HSE06 predicts that AlHfZr6 (space group P-6m2) (same cell size and shape as Ti6HfAl) has a calculated energy band gap of 0.00 eV.

SCAN predicts that InN2Sc (space group P4/nmm) (biaxially strained by +1.5% in the (001) plane, cell otherwise fixed) has a calculated energy band gap of 0.94 eV.

PBEsol gives AsCu3S4 (space group P-43m) (0.5 GPa) a calculated energy band gap of 0.00 eV. Measurements on AsCu3S4 (Pmn21) at ambient pressure find a band gap of 1.36 eV.

evGW0@r²SCAN predicts that Li3PSe4 (space group Pmn2_1) has a calculated energy band gap of 3.79 eV.